- IrRu2Nb [Fm-3m]: RPBE V/N 15.5 Å³/atom
- Cd2Mg2O3S [P4/mmm]: PBEsol (remark: doubtful: the gap is so narrow that the bands may be crossed or inverted) calculated band gap E_g 0.11 eV
- WNbSe4 [P-6m2]: rev-vdW-DF2 near-Fermi-level density of states (DOS, window half-width ≈ 0.2 eV) 0.466 states/eV per atom
- HfSi [P63/mmc], at 3 GPa: PBE lattice parameter along the a axis 3.696 Å, c lattice constant 6.636 Å, mass density 8.737 g/cm^3, average nearest-neighbor distance 2.703 Å, shortest Hf–X distance (X in the first shell) 2.703 Å, largest Hf–ligand distance in the first coordination shell 2.703 Å [experiment: HfSi (FeB type, Pnma) at ambient pressure: density 10.27 g/cm³]
- La2O2Te [I4/mmm]: SevenNet-l3i5+D3(BJ) (machine-learned potential) (remark: without LO-TO splitting) highest-frequency Γ mode without LO–TO splitting 412 cm^-1
- MoSc2N2O2 [P-6m2], under 2.5 GPa: PBE+U near-Fermi-level density of states (DOS, window half-width ≈ 0.2 eV) 0.271 states/eV per atom, maximum site-projected spin moment 0.318 μB
- PtFe [Pm-3m]: SCAN (remark: not the ground state) magnetic moment per atom 1.83 Bohr magnetons per atom [experiment: PtFe (P4/mmm): net moment 1.7 μB/atom]
- AlGa3O6 [R3], +1.6% equibiaxial strain in (0001): r2SCAN V/N 9.6 Å³/atom
- Ti3GeO8 [P4/mmm]: r2SCAN V/N 9.1 Å³/atom
- Ti3WSi4 [Pm]: PBE formation energy -0.58 eV/atom
- ZrHfSr2O6 [Fm-3m]: SCAN formation energy -3.68 eV/atom
- Ti2HfBa3O9 [Pmm2], +0.8% equibiaxial strain in (001): LAK effective mass of electrons 0.98 m_e